- aluminium nitride (AlN), temperature: 300, grain: 20: Boltzmann equation in r²SCAN+rVV10 mean lattice thermal conductivity at 300 K by the Boltzmann equation in r2SCAN 346.47 W/(m K), lattice thermal conductivity in its worst direction at 300 K by the Boltzmann equation in r2SCAN 320.52 W/(m K), ratio of the best direction's lattice thermal conductivity to the worst's at 300 K by the Boltzmann equation in r2SCAN 1.12, mean width of the phonons, as a share of their frequency, at 300 K by the Boltzmann equation in r2SCAN 0.19 %, share of the lattice thermal conductivity that is tunnelling between modes at 300 K by the Boltzmann equation in r2SCAN 0.03 %, mean lattice thermal conductivity in r2SCAN with dispersion forces at 300 K in grains of 20 nm 36.8 W/(m K) [expt.: thermal conductivity 285 W/(m K) (hexagonal)]
- AgAlInLiSe₄ (102) (I4̄): r²SCAN+rVV10 surface energy 0.60 J/m²
- sodium orthophosphate (Na₃PO₄) (Pmn2₁): r2SCAN shear modulus 21 GPa, Young's modulus 55 GPa
- Ag2Mg5Cd3I18 (C2): r²SCAN+rVV10 calculated band gap 2.84 eV
- SiC (Pm-3n): HSE06 formation energy -0.03 eV per atom [expt.: SiC (F-43m): formation enthalpy -73.1 kJ/mol (give or take 0.033, at 298 K)]
- tantalum niobium oxide Ta₆Nb₄O₇ (P4/mmm): r2SCAN bulk modulus 252 GPa
- CIPS (CuInP2S6) (Cc), (023) surface: r²SCAN+rVV10 (remark: may be polar) surface energy 0.43 J/m²
- intermetallic Nb₅MoInSn (Pmm2): r2SCAN volume 18.3 Å³ per atom
- Sr3Mg2CdZn3Sb6 (P2/m), (102) surface: r2SCAN ionization potential 4.04 eV
- Ba2AgBi (Amm2): r²SCAN+rVV10 shear modulus 15 GPa, Young's modulus 38 GPa
- K5Sr2O2 (P4/mmm): r2SCAN net magnetic moment 0.00 μB per atom
- PbLuMn2Te8 (P4mm): PBEsol volume 29.9 Å³ per atom